Computed values

We ran PBEsol on Ta$_{4}$CN$_{3}$ [No. 166] and found that its lattice constant a is 3.113 Å, its lattice constant c is 30.48 Å, its density is 15.14 g/cm³, its mean distance to the nearest neighbour is 2.178 Å, its shortest distance from N to its first shell of neighbours is 2.167 Å and its longest distance from N to its first shell of neighbours is 2.262 Å. When ordered CdTe$_{0.5}$S$_{0.5}$ [No. 115] is calculated with PBE, the lattice constant a is 4.444 Å, the lattice constant c is 6.256 Å, the density is 5.167 g/cm³ and the mean distance to the nearest neighbour is 2.669 Å. When Er2Mn17Fe4 [I4/mmm] is calculated with PBE, the lattice constant a is 8.364 Å and the lattice constant c is 8.637 Å. When ScTlMo2O8 [P-3m1] (+2.4% uniaxial strain along [0001]) is calculated with PBEsol, the lattice constant a is 5.790 Å, the lattice constant c is 7.523 Å, the density is 4.328 g/cm³, the mean distance to the nearest neighbour is 1.890 Å, the shortest distance from Mo to its first shell of neighbours is 1.727 Å and the longest distance from Mo to its first shell of neighbours is 1.782 Å. We ran r2SCAN on SnPbCd2Zn4Te8 [Pm] (-1.2% biaxial strain in the (010) plane) and found that its lattice constant a is 8.752 Å, its lattice constant b is 4.486 Å, its lattice constant c is 13.28 Å, its density is 5.902 g/cm³, its mean distance to the nearest neighbour is 2.711 Å and its shortest distance from Te to its first shell of neighbours is 2.626 Å. When ScVB$_{4}$ [No. 47] is calculated with PBE, the lattice constant a is 3.051 Å, the lattice constant b is 3.277 Å, the lattice constant c is 5.291 Å, the density is 4.368 g/cm³ and the mean distance to the nearest neighbour is 1.955 Å. When ScAl5N6 [C2/m] (+2% uniaxial strain along [010]) is calculated with PBEsol, the lattice constant a is 5.033 Å, the lattice constant b is 8.949 Å, the lattice constant c is 5.030 Å, the density is 4.088 g/cm³, the mean distance to the nearest neighbour is 2.008 Å and the shortest distance from Sc to its first shell of neighbours is 2.136 Å. We ran PBEsol on PdNi3 [Pmmm] and found that its lattice constant a is 2.575 Å, its lattice constant b is 3.488 Å, its lattice constant c is 5.137 Å, its density is 10.17 g/cm³ and its mean distance to the nearest neighbour is 2.457 Å. When VRuGe [Ima2] is calculated with PBE, the lattice constant a is 7.123 Å, the lattice constant b is 11.18 Å and the lattice constant c is 6.513 Å. We ran PBEsol on CaPb$_{2}$Zr$_{3}$O$_{9}$ [No. 38] and found that its lattice constant a is 12.30 Å, its lattice constant b is 5.818 Å, its lattice constant c is 5.998 Å, its density is 6.748 g/cm³, its mean distance to the nearest neighbour is 2.082 Å and its shortest distance from Pb to its first shell of neighbours is 2.335 Å. When cubic SrFeO$_{3}$ (spins ferromagnetic) is calculated with PBE, the lattice constant a is 3.850 Å, the density is 5.573 g/cm³ and the mean distance to the nearest neighbour is 2.084 Å. As measured, SrFeO3 (perovskite, Pm-3m) has a = 3.869 Å (cubic or pseudocubic perovskite cell) and a density of 5.488 g/cm³ (from unit-cell volume). When Li$_{2}$Mn$_{2}$Ge$_{2}$O$_{7}$ [No. 40] is calculated with PBE+U, the lattice constant a is 14.40 Å, the lattice constant b is 9.753 Å and the lattice constant c is 5.418 Å. We ran PBEsol on cubic perovskite CaTiO$_{3}$ (at 3 GPa) and found that its lattice constant a is 3.829 Å, its density is 4.021 g/cm³, its mean distance to the nearest neighbour is 2.073 Å, its shortest distance from Ti to its first shell of neighbours is 1.915 Å, its longest distance from Ti to its first shell of neighbours is 1.915 Å and its change in volume is -1.510 %. When CaTiO3 (Pnma) at ambient pressure is measured, the density is 3.98 g/cm³ (298 K). When CaTiO3 (perovskite (E2_1), Pm-3m) at ambient pressure is measured, a = 3.81 Å (indexed as cubic perovskite type). We ran PBE on ordered CoPtSi$_{0.5}$Ge$_{0.5}$ [No. 187] (at 4 GPa) and found that its lattice constant a is 4.033 Å, its lattice constant c is 5.476 Å, its density is 13.10 g/cm³, its mean distance to the nearest neighbour is 2.449 Å and its mean distance from the Pt site to its 14 nearest neighbours is 2.707 Å. When 4H-Ge is calculated with PBE, the lattice constant a is 4.067 Å, the lattice constant c is 13.33 Å, the density is 5.054 g/cm³ and the mean distance to the nearest neighbour is 2.489 Å. In the lab, it shows a = 3.99, c = 13.107 Å (4-layer polytype, powder X-ray diffraction refinement). In the lab, Ge (Fd-3m) shows a density of 5.323 g/cm³ (at STP). When Ni$_{3}$Cu$_{3}$Sn$_{2}$ [No. 38] (-2.4% biaxial strain in the (100) plane) is calculated with PBE, the lattice constant a is 4.404 Å, the lattice constant b is 5.318 Å, the lattice constant c is 9.134 Å, the density is 9.378 g/cm³, the mean distance to the nearest neighbour is 2.547 Å and the shortest distance from Ni to its first shell of neighbours is 2.534 Å.